PBEsol+D3(BJ) run on AsN6PZn4 in No. 8, +2% equibiaxial strain in (010) finished: V/N = 11 Å3/atom
HSE06 hybrid DFT run on AlNi in No. 194 finished: V/N = 14 Å3/atom; vs experimental value: AlNi (Pm-3m): volume = 11.96 Å³/atom (diffraction)
DFT (PBEsol) run on FeV2 in No. 63 finished: density of states within about 0.2 eV of the Fermi energy = 1.050 states/eV per atom, polycrystalline shear modulus in the Voigt-Reuss-Hill approximation = 92.47 GPa, Young's modulus (Voigt–Reuss–Hill average) = 245.9 GPa, Voigt-Reuss-Hill Poisson ratio ν_VRH = 0.330, polycrystalline longitudinal sound velocity = 7.008 km s⁻¹, transverse sound velocity vt of the polycrystalline aggregate = 3.531 km s⁻¹
PET-OMAD-S (machine-learned potential) run on ordered Rb0.5Cs0.5YS2 in No. 187 finished: V/N = 27 Å3/atom
r2SCAN meta-GGA run on InNi2Sb in No. 187 finished: crystal density = 8.609 g/cc, mean NN distance = 2.535 Å, lattice parameter a = 3.943 Å, cell parameter along the c axis = 5.071 Å, average nearest-neighbor distance at the 6-coordinate In site = 2.623 Å
PET-OMat-S (machine-learned potential) run on ordered Mg0.5Zn0.25Hg0.25S in No. 111 (remark: without LO-TO splitting) finished: maximum zone-center phonon frequency (no LO-TO splitting) = 336 1/cm
PET-OMat-S (machine-learned potential) run on AlN6Sc2Y3 in No. 156 finished: elastic constant C44 = 114.1 GPa, Voigt-Reuss-Hill Poisson ratio ν_VRH = 0.242, polycrystalline longitudinal sound velocity = 7.874 km s⁻¹, transverse sound velocity vt of the polycrystalline aggregate = 4.592 km s⁻¹, Debye temperature (elastic) = 651.9 K
PET-OMat-S (machine-learned potential) run on β-MoB in Cmcm, -0.5% biaxial strain in the (010) plane (remark: without LO-TO splitting) finished: maximum zone-center phonon frequency (no LO-TO splitting) = 666 1/cm
r2SCAN+rVV10 run on BrCl5MnRb2 in No. 107 (remark: doubtful) finished: harmonic average of the effective mass of holes over crystal directions = 1.163 m_e
rVV10 run on Sn4GeS4Se6 in P3m1 finished: V/N = 25 Å3/atom
HSE06 hybrid DFT run on Ag4AlSc in No. 216, constrained to the ScCu4Al lattice finished: density of states within about 0.2 eV of the Fermi energy = 0.116 states/eV per atom
PET-MAD-S 1.6 (machine-learned potential) run on W6SiAs in Pm-3 finished: frequency of the lowest Γ-point optical mode (negative values denote imaginary frequencies) = 97.53 1/cm